Computed values

[DFT (r2SCAN)] ScIn4N5 in R3m, No. 160: volume = 14.8 Å³/atom
[DFT (r2SCAN)] Ca2CoRh4B4 in Fmmm: volume = 12.9 Å³/atom
[hybrid DFT (HSE06)] FeMoO3 in C2/m, No. 12: enthalpy of formation = -1.70 eV per atom
[r2SCAN+rVV10] Th2OsTe in P63/mmc: volume = 28.9 Å³/atom
[DFT (r2SCAN)] Ba2MgTe3 in Pnma: theoretical density = 4.97 g/cc, cohesive energy = 3.86 eV per atom
[r2SCAN+DMFT at 600 K with U = 5.1 eV, J = 0.64 eV and a fixed double counting, paramagnetic] Ti3Se4 in P6_3/m, No. 176, u: 5.1, j: 0.64, double counting: fixed, bands: r2scan, kelvin: 600: energy gap from paramagnetic DMFT = 0.0 eV, effective mass enhancement from dynamical mean-field theory = 1.44, Sommerfeld parameter γ per f.u. in dynamical mean-field theory (DMFT) = 10.4 mJ/(mol K²), DMFT long-time local moment along one axis in the paramagnetic state, maximum over sites = 0.28 Bohr magnetons, maximum instantaneous local moment along a single axis (DMFT) = 1.60 Bohr magnetons; vs lab value: Ti3Se4 (C2/m): band gap = 0 eV (metallic, no gap)
[r2SCAN+U] CsVF5 in Pnma, No. 62: theoretical density = 3.80 g/cc, ΔE vs. competing phases = -39 meV/atom
[DFT (r2SCAN)] Ca2TiO4 in Pbam, No. 55: magnetic moment = 0.00 μB per atom
[DFT (r2SCAN)] MoGa2B in P-3m1: volume = 14.1 Å³/atom
[DFT (r2SCAN)] Ga2ZrO5 in P4/mmm, No. 123: enthalpy of formation = -2.53 eV per atom
[r2SCAN+U] TiRu3O6 in P2_1/c, No. 14: enthalpy of formation = -1.68 eV per atom
[DFT (r2SCAN)] Li6Cu5AuAs2OCl2 in P4/mmm: modulus of rigidity = 25.5 GPa, Young's modulus = 65.9 GPa